Computed values

Ga2TeSe (P-3m1), sheet, 1 layer; PBE+D3(BJ) (remark: doubtful); CBM depth below vacuum 3.81 eV
Ge7C (Cm, #8), (010) facet, d_slab = 3.8 Å; PBE+D3; CBM depth below vacuum 4.33 eV
ordered Ge0.5Sn0.5O2 (P21/c, #14), (001) facet, d_slab = 10.3 Å; HSE06@PBE; CBM depth below vacuum 5.94 eV
β-TaNO, (010) facet, d_slab = 7.6 Å; HSE06@PBE; CBM depth below vacuum 2.27 eV
BiYO2Te (I4mm, #107), (100) facet, d_slab = 7.8 Å; DFT (PBEsol); CBM depth below vacuum 2.68 eV
AlBN2 (P3m1), (11-20) surface, 5.7 Å film; r2SCAN meta-GGA; CBM depth below vacuum 2.49 eV
ordered ZnSe0.5S0.5 (P3m1, #156), (11-20) facet, d_slab = 3.9 Å; PBE0+D3(BJ)-ATM; CBM depth below vacuum 2.46 eV
Al2GeSiO7 (Cm, #8), (010) facet, d_slab = 11.8 Å; r2SCAN meta-GGA; CBM depth below vacuum 3.86 eV
trigonal Te (P3121), (0001) surface, 6.0 Å film; DFT (PBEsol); CBM depth below vacuum 4.88 eV; vs observed: Te (P3121): electron affinity 4.6 eV
Sn2PtS3Se3 (Cm, #8), 2D sheet, layer count 2; HSE06@PBE (remark: doubtful); CBM depth below vacuum 4.62 eV
sinoite (disilicon dinitride oxide), (010) facet, d_slab = 8.2 Å; r2SCAN+D3(BJ); CBM depth below vacuum 3.20 eV
ordered SnS1.5Se0.5 (Pmc21, #26), 2D sheet, 1 monolayer; PBE+D3(BJ) (remark: doubtful); CBM depth below vacuum 5.33 eV
orthorhombic tin selenide (Pnma, #62), 2D sheet, layer count 2; optB86b-vdW; CBM depth below vacuum 3.69 eV; vs observed: SnSe (orthorhombic (GeS-type, Pnma)): electron affinity 4.03 eV ((100) face, photoemission plus optical absorption)
ordered GeSe0.5S0.5, 2D sheet; HSEsol; CBM depth below vacuum 3.09 eV
Ga2BAs3 (P3m1, #156), (11-20) facet, d_slab = 5.8 Å; DFT (PBEsol); CBM depth below vacuum 4.97 eV
CuPt-ordered AlGaAs2 (R3m), (11-20) surface, 8.0 Å film; RPBE+D3; CBM depth below vacuum 3.86 eV
Sb, (0001) film, about 11 Å thick, with Bi for the outermost Sb; DFT (PBE); CBM depth below vacuum 3.95 eV
defect stannite zinc indium selenide, (101) facet, d_slab = 15.7 Å; PBE+D3(BJ); CBM depth below vacuum 4.87 eV
Sr2ZrTiO6 (I4/m, #87), (100) facet, d_slab = 11.2 Å; DFT (PBEsol); CBM depth below vacuum 3.15 eV
TiSSe (R3m), sheet, 2 layers; PBE+D3(BJ) (remark: doubtful); CBM depth below vacuum 5.80 eV
CaBiS2F (P4/nmm), sheet, 2 layers; HSE06@PBE (remark: doubtful: the k-points may have missed a band edge, or a crossing of bands); CBM depth below vacuum 4.24 eV
ordered Mg0.5Cd0.5O (P4/mmm, #123), (110) facet, d_slab = 6.9 Å; PW91; CBM depth below vacuum 3.87 eV
Ge2Sb4SeSTe6, 2D sheet; DFT-LDA (remark: doubtful); CBM depth below vacuum 4.37 eV
sodium chloride, (110) facet, d_slab = 18.1 Å; PBE0@PBE; CBM depth below vacuum 1.33 eV; vs observed: NaCl (Fm-3m): electron affinity 0.5 eV
zinc-blende magnesium selenide (F-43m, #216), (110) facet, d_slab = 16.8 Å; DFT (PBEsol); CBM depth below vacuum 3.65 eV
stishovite (silica), (001) facet, d_slab = 6.7 Å; RPBE; CBM depth below vacuum 4.44 eV; vs observed: SiO2 (phase not stated): electron affinity 0.9 eV
Ga2AlAs3 (Imm2, #44), (100) facet, d_slab = 10.2 Å; rSCAN; CBM depth below vacuum 4.27 eV
ordered Cs0.5K0.5F (P4/mmm, #123), (110) facet, d_slab = 11.7 Å; RPBE; CBM depth below vacuum 0.82 eV
yttrium disilicate, film, in (110) orientation,, thickness t ≈ 11 Å; LAK; CBM depth below vacuum 2.06 eV
ordered AlAs0.5Sb0.5 (R3m, #160), (11-20) facet, d_slab = 8.5 Å; DFT (PBE); CBM depth below vacuum 4.13 eV
AlB3N2P2 (Cm), (010) surface, 6.1 Å film; r2SCAN meta-GGA; CBM depth below vacuum 3.77 eV
3R-MoSSe (R3m, #160), 2D sheet, layer count 4; DFT-LDA (remark: doubtful); CBM depth below vacuum 5.78 eV